DFT results

Task: estimate the DFT-PBEsol result for low-cristobalite gallium phosphate (+1.6% strain applied along the [010] axis).
Answer: a 6.968 Å, lattice parameter b 7.142 Å, unit-cell parameter c 6.944 Å, calculated density 3.166 g/cm3, average distance from each atom to its closest neighbor 1.589 Å and shortest P–neighbor distance in the first coordination shell 1.541 Å
In experiments on GaPO4 (C2221), a = 6.988, b = 6.962, c = 6.877 Å (powder, diffraction, on the paper's own axes). In experiments on unstrained GaPO4 (orthorhombic (pseudotetragonal), C2221), the density is 3.26 g/cm³ (metastable modification, X-ray density).

Task: estimate the DFT-PBE result for Bi₂TiAlO₆ [P4/mmm, tetragonal].
Answer: a 3.895 Å, unit-cell parameter c 7.772 Å, calculated density 8.293 g/cm3, average distance from each atom to its closest neighbor 2.075 Å, shortest Bi–neighbor distance in the first coordination shell 2.667 Å and distance from Bi to its farthest first-shell neighbor 2.837 Å

Task: estimate the DFT-PBE result for MnFe4Pd2Ni3 [P4mm].
Answer: a 2.647 Å, unit-cell parameter c 17.94 Å, calculated density 8.817 g/cm3, average distance from each atom to its closest neighbor 2.559 Å, shortest Fe–neighbor distance in the first coordination shell 2.511 Å and distance from Fe to its farthest first-shell neighbor 2.691 Å

Task: estimate the DFT-PBEsol result for tetracobalt nitride [Pm-3m, cubic] (+0.8% strain applied along the [111] axis).
Answer: a 3.673 Å, calculated density 8.373 g/cm3, average distance from each atom to its closest neighbor 1.987 Å, shortest N–neighbor distance in the first coordination shell 1.836 Å, distance from N to its farthest first-shell neighbor 1.836 Å and average transverse strain -0.271 %
In experiments on unstrained Co4N (Pm-3m), a = 3.738 Å.

Task: estimate the PBE+D3(BJ) result for Hf₂ZrTiS₈ [P2/m, monoclinic] ((001) plane strained biaxially by -2%).
Answer: a 6.031 Å, lattice parameter b 3.484 Å, unit-cell parameter c 11.46 Å, calculated density 5.191 g/cm3, average distance from each atom to its closest neighbor 2.480 Å and shortest S–neighbor distance in the first coordination shell 2.431 Å

Task: estimate the DFT-PBEsol result for Fe2Pt3Ni3 [P4mm].
Answer: a 3.745 Å, unit-cell parameter c 7.169 Å, calculated density 14.41 g/cm3, average distance from each atom to its closest neighbor 2.519 Å, shortest Pt–neighbor distance in the first coordination shell 2.549 Å and distance from Pt to its farthest first-shell neighbor 2.751 Å

Q: What does DFT-PBE give for NbWSi₄ [Amm2, orthorhombic] ((010) plane strained biaxially by +1.5%)?
A: The a is 4.200 Å, the lattice parameter b is 3.245 Å, the unit-cell parameter c is 12.95 Å, the calculated density is 7.321 g/cm3, the average distance from each atom to its closest neighbor is 2.646 Å and the shortest Nb–neighbor distance in the first coordination shell is 2.705 Å.

Q: What does PBE+U give for TmGd₂Ru [Pnma, orthorhombic]?
A: The a is 7.287 Å, the lattice parameter b is 9.399 Å and the unit-cell parameter c is 6.302 Å.